{"formula": "MgCu4Zn2Ga", "sg": "P4/mmm", "xc": "MACE-MPA-0 (machine-learned potential)", "remark": "without LO-TO splitting", "highest optical phonon frequency at Γ [1/cm]": 274}
{"formula": "delafossite LaCuO2", "case": "+3% [11-20] uniaxial strain, lateral dimensions fixed", "xc": "DFT (LDA)", "remark": "without LO-TO splitting", "highest optical phonon frequency at Γ [1/cm]": 658, "measured": "unstrained LaCuO2 (3-layer polytype, R-3m): highest zone-centre phonon = 652 cm⁻¹ (powder, Raman)"}
{"formula": "TiTe2", "sg": "R3m", "xc": "r²SCAN+D3(BJ)", "remark": "without LO-TO splitting", "highest optical phonon frequency at Γ [1/cm]": 275}
{"formula": "HfPd6Zn", "sg": "P4/mmm", "case": "(001) in-plane biaxial strain of +1.5%, no out-of-plane cell relaxation", "xc": "DFT-PBEsol", "remark": "without LO-TO splitting", "highest optical phonon frequency at Γ [1/cm]": 201}
{"formula": "ZnInAlS4", "sg": "I-4", "xc": "DFT-HSE06", "remark": "without LO-TO splitting", "highest optical phonon frequency at Γ [1/cm]": 449}
{"formula": "SrAgZn2Sn", "sg": "Imm2", "xc": "DFT-PBEsol", "remark": "without LO-TO splitting", "highest optical phonon frequency at Γ [1/cm]": 188}
{"formula": "Ba2AuO2Cl", "sg": "R-3m", "case": "(11-20) plane strained biaxially by +1%", "xc": "DFT-r2SCAN", "remark": "without LO-TO splitting", "highest optical phonon frequency at Γ [1/cm]": 584}
{"formula": "ScBi2SbS6", "sg": "P1", "case": "+2.4% uniaxial strain along [001], other dimensions held", "xc": "DFT-r2SCAN", "remark": "without LO-TO splitting", "highest optical phonon frequency at Γ [1/cm]": 352}
{"formula": "KBa2AgBr6", "sg": "R3", "xc": "DFT-r2SCAN", "remark": "without LO-TO splitting", "highest optical phonon frequency at Γ [1/cm]": 142}
{"formula": "infinite-layer SrCuO2", "case": "+2.25% [100] uniaxial strain, lateral dimensions fixed", "xc": "DFT-r2SCAN", "remark": "without LO-TO splitting", "highest optical phonon frequency at Γ [1/cm]": 507, "measured": "unstrained SrCuO2 (Cmcm): highest zone-centre phonon = 580 cm⁻¹ (single crystal, polarized far-infrared reflectivity fit)"}
{"formula": "NbZrTa2Si2", "sg": "I4mm", "xc": "DFT-r2SCAN", "remark": "without LO-TO splitting", "highest optical phonon frequency at Γ [1/cm]": 397}
{"formula": "RbKNaSb", "sg": "F-43m", "xc": "DFT (LDA)", "remark": "without LO-TO splitting", "highest optical phonon frequency at Γ [1/cm]": 134}